Computed values

DFT-PBE run on SrHfAg2Sb4 (space group P4mm), at 2 GPa finished: lattice constant a = 4.296 Å, cell length c = 10.62 Å, volumetric mass density = 8.213 g/cc, mean NN distance = 2.975 Å, ⟨d_NN⟩ (Ag site, 4-fold coordination) = 2.858 Å
Stillinger-Weber (force field) run on Hg4STe3 (space group P-4m2) (remark: without LO-TO splitting) finished: highest Γ-point phonon frequency = 324 1/cm
WC run on GeSi7Ti4 (space group No. 5) finished: cell volume per atom = 14.1 Å³/atom
DFT-PBE run on FeMn2Ni (space group No. 123) finished: near-Fermi-level density of states (DOS, window half-width ≈ 0.2 eV) = 1.444 states/eV per atom, Fermi velocity averaged over the Fermi surface = 2.535 10⁵ m/s
DFT-PBEsol run on Ge3Si (space group No. 187), ε_[0001] = -1.5%, uniaxial (remark: without LO-TO splitting) finished: highest Γ-point phonon frequency = 403 1/cm
DFT (LDA) run on ZrS2 (space group P-3m1) finished: calculated minimum vertical band gap = 1.299 eV
HSE06@PBE run on Cd2F6Zn (space group No. 71), at p = 3 GPa finished: calculated minimum vertical band gap = 5.333 eV
MACE-MPA-0 (machine-learned potential) run on GeKLaO4 (space group No. 129) finished: bulk modulus B_0 = 99 GPa
rigid-ion Morse (force field) run on GeO4Sn, freestanding sheet, uniaxial strain of +0.8% parallel to the shortest primitive vector (remark: without LO-TO splitting) finished: highest Γ-point phonon frequency = 791 1/cm
DFT (LDA) run on InN4Sc2Y (space group No. 119), ε_[110] = +0.8%, uniaxial finished: calculated E_gap = 0.61 eV
DFT-r2SCAN run on GeO8Si2Ti (space group No. 156), at p = 5 GPa finished: lattice constant a = 5.340 Å, cell length c = 9.133 Å, volumetric mass density = 2.243 g/cc, mean NN distance = 1.642 Å, shortest center-to-vertex distance in the Si coordination polyhedron = 1.594 Å, largest Si–ligand distance in the first coordination shell = 1.616 Å
HSE06@PBE run on GaInN2 (space group No. 156), +2% (0001) biaxial strain, out-of-plane dimension fixed finished: calculated E_gap = 1.19 eV [measured: In0.5Ga0.5N (alloy, wurtzite, P63mc): band gap 1.75 eV (film, 295 K, optical absorption)]
DFT-PBE run on Al2Cu (space group I4/mcm), at 9 GPa finished: near-Fermi-level density of states (DOS, window half-width ≈ 0.2 eV) = 0.325 states/eV per atom
MACE-MPA-0 (machine-learned potential) run on Ti4Ru5Ni (space group P4/mmm) finished: G_H = 92.08 GPa, Young's modulus (Voigt–Reuss–Hill average) = 242.3 GPa, c11 = 358.6 GPa, c12 = 158.4 GPa, c13 = 150.2 GPa, c33 = 336.7 GPa
DFT-PBEsol run on β-N4Si3 finished: hole effective mass (harmonic mean over directions) = 1.006 mₑ
PET-OMat-S (machine-learned potential) run on KMgP (space group P4/nmm) finished: bulk modulus B_0 = 29 GPa
DFT-PBEsol run on Sn3C2Ge (space group P63mc), +3% biaxial strain in the (11-20) plane finished: cell volume per atom = 20.3 Å³/atom
HSE06@PBE run on BaCaHf2O6 (space group No. 123), at p = 6 GPa finished: calculated E_gap = 5.46 eV
PBE0 run on Zn4SSe2Te (space group P3m1) finished: calculated E_gap = 2.12 eV
GFN1-xTB (tight binding) run on Ga4P2AsSb (space group R3m) finished: cell volume per atom = 24.3 Å³/atom
DFT-PBE run on LaInGe (space group P-6m2) finished: cell volume per atom = 26.5 Å³/atom
PBEsol+D3(BJ) run on Ga4SSe3 (space group No. 156) finished: hole effective mass (harmonic mean over directions) = 0.237 mₑ
DFT-PBEsol run on FeMn2Ni3 (space group No. 47), ε_[100] = -2%, uniaxial finished: lattice constant a = 2.383 Å, lattice parameter b = 3.603 Å, cell length c = 7.290 Å, volumetric mass density = 9.067 g/cc, mean NN distance = 2.383 Å, shortest center-to-vertex distance in the Fe coordination polyhedron = 2.383 Å
PET-OMat-S (machine-learned potential) run on 4H-BaMnO3 (space group No. 194), (11-20) biaxial strain, ε = +3% (remark: not the ground state) finished: cell volume per atom = 14.0 Å³/atom [measured: unstrained BaMnO3 (R-3m): volume 12.93 Å³/atom (diffraction)]